DFT results

We ran the learned potential PET-MAD, at its own relaxed structure and not DFT's on Li5SbO in P4/nmm and found that its volume V after geometry optimisation with a machine-learned force field is 15.99 Å³/atom, its MLIP formation energy (MLIP-relaxed structures) is -0.952 eV atom⁻¹ and its MLIP energy above competing phases (MLIP-relaxed structures) is 327 meV per atom. When NdTlSb2 in Pmmn is calculated with the learned potential PET-OMat, at its own relaxed structure and not DFT's, the volume V after geometry optimisation with a machine-learned force field is 32.24 Å³/atom, the MLIP formation energy (MLIP-relaxed structures) is -0.548 eV atom⁻¹ and the MLIP energy above competing phases (MLIP-relaxed structures) is 61 meV per atom. We ran the learned potential PET-OMATPES, at its own relaxed structure and not DFT's on ThMnPt4 in F-43m and found that its volume V after geometry optimisation with a machine-learned force field is 18.29 Å³/atom, its MLIP formation energy (MLIP-relaxed structures) is -0.919 eV atom⁻¹ and its MLIP energy above competing phases (MLIP-relaxed structures) is 98 meV per atom. We ran the learned potential PET-MAD, at its own relaxed structure and not DFT's on AcPaN3 in Pc and found that its volume V after geometry optimisation with a machine-learned force field is 15.79 Å³/atom, its MLIP formation energy (MLIP-relaxed structures) is -1.602 eV atom⁻¹ and its MLIP energy above competing phases (MLIP-relaxed structures) is 122 meV per atom. We ran the learned potential PET-OMATPES, at its own relaxed structure and not DFT's on Na2Sr2FeO2S2 in I4/mmm and found that its volume V after geometry optimisation with a machine-learned force field is 18.26 Å³/atom, its MLIP formation energy (MLIP-relaxed structures) is -1.853 eV atom⁻¹ and its MLIP energy above competing phases (MLIP-relaxed structures) is 118 meV per atom. When NaAl3Ti2O9 in P-3 is calculated with the learned potential PET-MAD, at its own relaxed structure and not DFT's, the volume V after geometry optimisation with a machine-learned force field is 9.85 Å³/atom, the MLIP formation energy (MLIP-relaxed structures) is -3.163 eV atom⁻¹ and the MLIP energy above competing phases (MLIP-relaxed structures) is 47 meV per atom. When Cs2MgGeSi3 in R3m is calculated with the learned potential PET-MAD, at its own relaxed structure and not DFT's, the volume V after geometry optimisation with a machine-learned force field is 30.93 Å³/atom, the MLIP formation energy (MLIP-relaxed structures) is -0.156 eV atom⁻¹ and the MLIP energy above competing phases (MLIP-relaxed structures) is 40 meV per atom. When Li5SbTe in I41md is calculated with the learned potential PET-MAD, at its own relaxed structure and not DFT's, the volume V after geometry optimisation with a machine-learned force field is 20.01 Å³/atom, the MLIP formation energy (MLIP-relaxed structures) is -0.910 eV atom⁻¹ and the MLIP energy above competing phases (MLIP-relaxed structures) is 31 meV per atom. When Gd3InO6 in C2/m is calculated with the learned potential PET-OMATPES, at its own relaxed structure and not DFT's, the volume V after geometry optimisation with a machine-learned force field is 13.97 Å³/atom, the MLIP formation energy (MLIP-relaxed structures) is -3.187 eV atom⁻¹ and the MLIP energy above competing phases (MLIP-relaxed structures) is 74 meV per atom. We ran the learned potential PET-MAD, at its own relaxed structure and not DFT's on Na2LaSiO4F in I4/mcm and found that its volume V after geometry optimisation with a machine-learned force field is 11.99 Å³/atom, its MLIP formation energy (MLIP-relaxed structures) is -3.119 eV atom⁻¹ and its MLIP energy above competing phases (MLIP-relaxed structures) is 3 meV per atom. We ran the learned potential PET-MAD, at its own relaxed structure and not DFT's on Na2PbGe2O7 in P-1 and found that its volume V after geometry optimisation with a machine-learned force field is 13.43 Å³/atom, its MLIP formation energy (MLIP-relaxed structures) is -1.673 eV atom⁻¹ and its MLIP energy above competing phases (MLIP-relaxed structures) is 12 meV per atom. When CaNbBi in P4/nmm is calculated with the learned potential PET-MAD, at its own relaxed structure and not DFT's, the volume V after geometry optimisation with a machine-learned force field is 25.54 Å³/atom, the MLIP formation energy (MLIP-relaxed structures) is -0.374 eV atom⁻¹ and the MLIP energy above competing phases (MLIP-relaxed structures) is 255 meV per atom. When NbVO2F4 in Imm2 is calculated with the learned potential PET-OMATPES, at its own relaxed structure and not DFT's, the volume V after geometry optimisation with a machine-learned force field is 15.11 Å³/atom, the MLIP formation energy (MLIP-relaxed structures) is -3.060 eV atom⁻¹ and the MLIP energy above competing phases (MLIP-relaxed structures) is 9 meV per atom. We ran the learned potential PET-OMATPES, at its own relaxed structure and not DFT's on TiFeAs in P-62m and found that its volume V after geometry optimisation with a machine-learned force field is 13.79 Å³/atom, its MLIP formation energy (MLIP-relaxed structures) is -0.641 eV atom⁻¹ and its MLIP energy above competing phases (MLIP-relaxed structures) is 63 meV per atom. We ran the learned potential PET-OMATPES, at its own relaxed structure and not DFT's on Ta3V2N6 in C2/m and found that its volume V after geometry optimisation with a machine-learned force field is 10.42 Å³/atom, its MLIP formation energy (MLIP-relaxed structures) is -1.227 eV atom⁻¹ and its MLIP energy above competing phases (MLIP-relaxed structures) is 68 meV per atom. We ran the learned potential PET-MAD, at its own relaxed structure and not DFT's on Pb2CuMoO6 in C2/m and found that its volume V after geometry optimisation with a machine-learned force field is 16.02 Å³/atom, its MLIP formation energy (MLIP-relaxed structures) is -1.496 eV atom⁻¹ and its MLIP energy above competing phases (MLIP-relaxed structures) is 86 meV per atom. We ran the learned potential PET-MAD, at its own relaxed structure and not DFT's on Rh3BeAl3 in R-3 and found that its volume V after geometry optimisation with a machine-learned force field is 12.75 Å³/atom, its MLIP formation energy (MLIP-relaxed structures) is -0.922 eV atom⁻¹ and its MLIP energy above competing phases (MLIP-relaxed structures) is 110 meV per atom. When VWCo2 in Fm-3m is calculated with the learned potential PET-OMATPES, at its own relaxed structure and not DFT's, the volume V after geometry optimisation with a machine-learned force field is 12.84 Å³/atom, the MLIP formation energy (MLIP-relaxed structures) is 0.033 eV atom⁻¹ and the MLIP energy above competing phases (MLIP-relaxed structures) is 116 meV per atom. When CuCdTi2O6 in I-4m2 is calculated with the learned potential PET-MAD, at its own relaxed structure and not DFT's, the volume V after geometry optimisation with a machine-learned force field is 12.06 Å³/atom, the MLIP formation energy (MLIP-relaxed structures) is -2.291 eV atom⁻¹ and the MLIP energy above competing phases (MLIP-relaxed structures) is 138 meV per atom. When Zn4SiB2S9 in P1 is calculated with the learned potential PET-MAD, at its own relaxed structure and not DFT's, the volume V after geometry optimisation with a machine-learned force field is 18.04 Å³/atom, the MLIP formation energy (MLIP-relaxed structures) is -0.721 eV atom⁻¹ and the MLIP energy above competing phases (MLIP-relaxed structures) is 76 meV per atom. We ran the learned potential PET-OMATPES, at its own relaxed structure and not DFT's on Fe2TeO6 (iron(III) tellurate) in P-31c and found that its volume V after geometry optimisation with a machine-learned force field is 10.56 Å³/atom, its MLIP formation energy (MLIP-relaxed structures) is -1.334 eV atom⁻¹ and its MLIP energy above competing phases (MLIP-relaxed structures) is 55 meV per atom. Experiment gives Fe2TeO6 (P42/mnm) a volume of 10.71 Å³/atom (diffraction). When NiSc3Se6 in F222 is calculated with the learned potential PET-OMATPES, at its own relaxed structure and not DFT's, the volume V after geometry optimisation with a machine-learned force field is 23.20 Å³/atom, the MLIP formation energy (MLIP-relaxed structures) is -1.465 eV atom⁻¹ and the MLIP energy above competing phases (MLIP-relaxed structures) is 98 meV per atom. When W2MoN2 in R-3m is calculated with the learned potential PET-MAD, at its own relaxed structure and not DFT's, the volume V after geometry optimisation with a machine-learned force field is 11.25 Å³/atom, the MLIP formation energy (MLIP-relaxed structures) is -0.367 eV atom⁻¹ and the MLIP energy above competing phases (MLIP-relaxed structures) is 28 meV per atom. When Ti3Re2Si3 in P63/mcm is calculated with the learned potential PET-MAD, at its own relaxed structure and not DFT's, the volume V after geometry optimisation with a machine-learned force field is 14.61 Å³/atom, the MLIP formation energy (MLIP-relaxed structures) is -0.661 eV atom⁻¹ and the MLIP energy above competing phases (MLIP-relaxed structures) is 136 meV per atom.